Computed values

Compound; Symmetry; System; Functional; Remark; Result; measured
Ge1 V6 W1; Amm2, orthorhombic; Ge_V× (site 1 of 4), 32-atom simulation cell; PBEsol; -; density of states within about 0.4 eV of the Fermi level 0.844 states/eV per atom; -
LiYF4; I41/a; Sc substituting for Y, 1 in 4; HSE06; -; "computed widest gap near the Fermi level 8.913 eV; computed gap between filled and empty levels 8.913 eV"; undoped LiYF4 (scheelite, I41/a): band gap 10.3 eV (single crystal)
Ge1 Pt4 Y1; Pmma, orthorhombic; -; r2SCAN+SOC; doubtful: it includes the strain energy of another functional's geometry; formation energy -0.76 eV per atom; -
Ir1 Si1 Ta1; Pnma, orthorhombic; Ag_Ir, with 25% silver; HSE06; -; density of states within about 0.4 eV of the Fermi level 0.331 states/eV per atom; -
Rh1 Y6 Zn5; Cmmm, orthorhombic; (010) slab, film 7.4 angstroms in thickness; MACE-MPA-0 (machine-learned potential); -; surface energy 0.94 J/m²; -
Nb1 Ni4; Imma, orthorhombic; -; PBEsol; -; "density of states within about 0.2 eV of the Fermi level 0.535 states/eV per atom; shear modulus (Hill average) 77.15 GPa; Young's modulus (Hill average) 208.3 GPa; Poisson's ratio (Hill average) 0.350; longitudinal speed of sound in a polycrystal 5.984 km/s; transverse speed of sound in a polycrystal 2.875 km/s"; -
Pt2Ni3B2; C2/m; -; vdW-DF2; -; density of states within about 0.4 eV of the Fermi level 0.573 states/eV per atom; -
Co3 Ru3 Ta2; P4mm, tetragonal; Ni_Co (next to 4 Co, 4 Ru and 4 Ta), 1 of 12 replaced; r2SCAN; -; "lattice constant a 3.757 Å; lattice constant c 7.461 Å; mean distance from the doped site to its 12 nearest neighbours 2.633 Å; change in volume per atom 0.072 %"; -
LaYAgCu; F-43m; (110) surface, 5.1 Å film; r2SCAN; -; density of states within about 0.2 eV of the Fermi level 1.200 states/eV per atom; -
ordered Ge₀.₅Si₀.₅C; R3m, rhombohedral; Va_Ge×, relative to the pure elements, supercell of 28 atoms; MACE-MPA-0+D3(BJ) (machine-learned potential); -; formation energy 3.17 eV; -
Al2 Ti3 W3; R32, rhombohedral; (101̄0) slab, film 6.1 angstroms in thickness; HSE06; -; work function 4.00 eV; -
Ca1 Ga5 Sc4; P4/mmm, tetragonal; -; r2SCAN; -; "lattice constant a 3.410 Å; lattice constant c 16.96 Å; density 4.789 g/cm³; mean distance to the nearest neighbour 2.917 Å; mean distance from Ca to its 14 nearest neighbours 3.276 Å"; -
N3 Na1; R3̄m, rhombohedral; O_N (4-fold site), 1 of 39 replaced; PBEsol; doubtful: the cell's symmetry or starting geometry may have kept it from a lower structure; substitution energy 0.92 eV; -
Ba1 Co1 Nd2 O5; Immm, orthorhombic; -; r2SCAN; -; net magnetic moment 1.00 μB per atom; -
BaAuSn; -; (100) film, about 10 Å thick (on the ordered crystal's own axes); PBEsol; -; work function 3.12 eV; -
Ga1 O1; Immm, orthorhombic; (010) slab, film 9.9 angstroms in thickness; HISS; -; computed band gap 3.82 eV; -
Cu2 La1; -; (110)-oriented film, film thickness ~13 Å; r2SCAN; -; work function 3.13 eV; -
Br6 Cs2 Hg1 Pt1; I4/mmm, tetragonal; (100) slab, film 11.7 angstroms in thickness; HSE06; -; electron affinity 4.31 eV; -
chalcopyrite CuInSe₂; -; Zn_Cu, 1 of 10 replaced; PBEsol; doubtful; substitution energy -0.14 eV; -
Ag1 Cu8 Pt3; -; (001)-oriented film, thickness ≈ 13 Å, indexed as {111} in the underlying cubic cell, Co substituted for the outermost Cu; HSE06; -; computed band gap 0.00 eV; -
Cl3 Pu1; P6₃/m, hexagonal; (0001) slab, film 4.2 angstroms in thickness; MVS; -; largest spin moment on one atom 4.932 μB; -
Mo2 Se3 Te3 W1; -; two-dimensional crystal; HSE06; doubtful; ionization potential 5.20 eV; -
ordered Mg₁.₅Zn₁.₅La; R3m, rhombohedral; Ni_Zn (site 1 of 3), 1 of 12 replaced; BEEF-vdW; -; density of states within about 0.4 eV of the Fermi level 0.505 states/eV per atom; -
Cu2 Nb1; P6₃/mmc, hexagonal; (101̄0) slab, film 12.5 angstroms in thickness; r2SCAN; -; surface energy 2.05 J/m²; -
Mo1 N6 Zr3; Cmc2₁, orthorhombic; -; PBEsol; doubtful; hole mass (harmonic mean over directions) 1.764 m_e; -
Sc2S; P63mc; Se substituting for S, 1 in 8; r2SCAN+D3(BJ)-ATM; -; density of states within about 0.4 eV of the Fermi level 0.904 states/eV per atom; -
Ti6PtSn2; P-62m; Pb substituting for Sn, 1 in 6; HSE06; -; density of states within about 0.4 eV of the Fermi level 0.678 states/eV per atom; -
K1 O8 V3; P2₁/m, monoclinic; Ba_K, 1 of 4 replaced; r2SCAN0; doubtful; "computed widest gap near the Fermi level 2.721 eV; computed gap between filled and empty levels 2.721 eV"; undoped K1 O8 V3 (P21/m): band gap 1.91 eV (powder, diffuse reflectance)
Ga2TeSe; Pnma; sheet, 2 layers; r2SCAN+rVV10; -; ionization potential 5.43 eV; -
Co1 Ni2 Pd1; R3m, rhombohedral; (112̄0) slab, film 7.7 angstroms in thickness; r2SCAN; -; "density of states within about 0.2 eV of the Fermi level 0.915 states/eV per atom; spin polarisation near the Fermi level -68.69 %; largest spin moment on one atom 2.196 μB"; -
C1 N1 Nb1 Zr1; P4mm, tetragonal; -; SevenNet-l3i5 (machine-learned potential); -; "shear modulus (Hill average) 133.1 GPa; Young's modulus (Hill average) 339.2 GPa; elastic constant C11 428.0 GPa; elastic constant C12 223.6 GPa; elastic constant C13 113.5 GPa; elastic constant C33 500.1 GPa"; -
La5 Sn1 Zn2; I4/mcm, tetragonal; In_Zn, 1 of 8 replaced; HSE06; -; substitution energy -0.73 eV; -